According to GGA-PBE, the (100) face of CoNi$_{2}$Si$_{6}$ (I4/mmm, #139) (film 3.8 angstroms in thickness) has a ⟨d$_{NN}$⟩ of 2.276 Å, a geometric slab thickness excluding atomic radii of 2.831 Å and a shortest nearest-neighbor distance of 2.211 Å.
At the PBEsol+D3(BJ) level, a freestanding sheet of As (Cmce, #64) (5-layer) shows a theoretical electronic band gap of 0.00 eV. In the lab, bulk As (Cmce) shows a band gap of 0.29 eV (quoted from a scanning tunnelling study).
At the SevenNet-l3i5 (machine-learned potential) level, a neutral B interstitial in Ti3PtSi4 (Pm) (32-atom cell, from the pure elements) shows a formation enthalpy of 1.19 eV.
At the GGA-PBE level, La$_{4}$HfZr$_{2}$O$_{12}$ (R$\bar{3}$, #148) shows a m$_{e}$* of 1.38 mₑ.
At the GGA-PBEsol level, the (10$\bar{1}$0) face of TiNbAlC (P$\bar{3}$m1, #164) (film 13.3 angstroms in thickness) shows a ⟨d$_{NN}$⟩ of 2.278 Å, a geometric slab thickness excluding atomic radii of 12.01 Å and a shortest nearest-neighbor distance of 2.025 Å.
At the GGA-PBE level, Au3AgIn (P3m1) shows a formation enthalpy of -0.07 eV atom⁻¹.
According to GGA-PBEsol, $\mathrm{Hf_{Nb}}$ (site 2 of 2) in ordered Ta$_{0.25}$Nb$_{0.75}$C (P$\bar{6}$m2, #187) (1 out of 12) has a unit-cell parameter a of 3.687 Å, a unit cell dimension c of 8.822 Å, an average of the 5 shortest interatomic distances from the doping site of 2.202 Å and a change in cell volume per atom of 0.669 %.
According to GGA-PBE, $\mathrm{In_{Ag}}$ (site 1 of 2) in 4H-Ag (1 out of 36) (remark: doubtful) has a density of states within about 0.4 eV of the Fermi energy of 0.227 states/eV per atom.
At the PBE+D3(BJ) level, a freestanding sheet of ordered In$_{0.5}$Ga$_{0.5}$Se (Cm, #8) (1 monolayer) shows a ⟨d$_{NN}$⟩ of 2.537 Å, a distance between the outermost atomic planes of 5.314 Å, a unit-cell parameter a of 3.894 Å and a unit cell dimension b of 20.25 Å.
According to PET-OMAD-S (machine-learned potential), the (110) face of Al$_{3}$PN$_{2}$ (Cmc2$_{1}$, #36) (film 5.0 angstroms in thickness) has a surface energy of 1.28 J/m^2.
At the GGA-PBEsol level, a freestanding sheet of Sb$_{3}$Ga$_{3}$Se$_{6}$TeS$_{2}$ shows a m$_{e}$* of 0.32 mₑ.
At the LAK level, NbZr$_{2}$TiSi$_{4}$ (Pm, #6) (remark: doubtful: it includes the strain energy of another functional's geometry) shows a formation enthalpy of -0.76 eV atom⁻¹.
According to PBE+D3(BJ), Ga3Al3N4P2 (Cm) has a theoretical ε(lowest unoccupied) − ε(highest occupied) of 0.000 eV.
According to r²SCAN, $\mathrm{Sn_{Ti}}$ (site 1 of 2) in ordered Hf$_{0.25}$Ti$_{0.75}$O$_{2}$ (Immm, #71) (1 out of 9) has a unit-cell parameter a of 6.093 Å, a unit cell dimension b of 6.586 Å, a unit cell dimension c of 6.629 Å, an average of the 6 shortest interatomic distances from the doping site of 2.054 Å and a change in cell volume per atom of 1.325 %.
At the HSE level, the (010) face of InGa$_{2}$Al$_{2}$As$_{5}$ (Cm, #8) (film 8.2 angstroms in thickness) shows an ionisation energy of 5.56 eV.
According to GGA-PBEsol, a neutral O vacancy in Cu2O (Pn-3m) (24-atom cell) has a mean radial displacement of the defect's first coordination shell (positive outward) of -0.322 Å and a max. displacement of host atoms of 0.322 Å.
At the GGA-PBE level, MnPtSb (F$\bar{4}$3m, #216) shows a unit-cell parameter a of 6.229 Å. Experimentally, it has a = 6.221 Å (295 K, powder X-ray diffraction).
According to PET-OMat-S (machine-learned potential), the (11$\bar{2}$0) face of MnCu (R$\bar{3}$m, #166) (film 9.0 angstroms in thickness) (remark: not the ground state) has a surface energy of 1.74 J/m^2.
According to PET-OMat-S (machine-learned potential), Fe$_{3}$Co (Immm, #71) (remark: without LO-TO splitting) has a maximum zone-center phonon frequency (no LO-TO splitting) of 301 cm^-1.
At the DFT-LDA level, neutral $\mathrm{Va_{P}}$ (site 2 of 6) in In$_{4}$Ga$_{3}$P$_{6}$As (Cm, #8) (28 atoms per supercell, pure elements as reference) (remark: doubtful: it includes the strain energy of another functional's geometry) shows a formation enthalpy of 3.02 eV.
At the rev-vdW-DF2 level, a freestanding sheet of beta-H$_{2}$CoO$_{2}$ (1 monolayer) shows a work function Φ of 2.23 eV.
At the GGA-PBEsol level, Te substituting for I in a sheet of MgI2 (1 in 24) shows a net spin magnetic moment per cell of 1 μB and a maximum local spin moment of 0.275 μB.
According to DFT-LDA, the (010) face of SnSi$_{5}$ (Imm2, #44) (H-terminated 5.9 Å slab) (remark: doubtful: it includes the strain energy of another functional's geometry) has a γ (relative to bulk and molecular H$_{2}$) of 0.072 J/m^2.
According to GGA-PBEsol, B2 NiAl (Pm$\bar{3}$m, #221) has a density of states within about 0.2 eV of the Fermi energy of 0.411 states/eV per atom and an average Fermi velocity of 7.405 10⁵ m/s.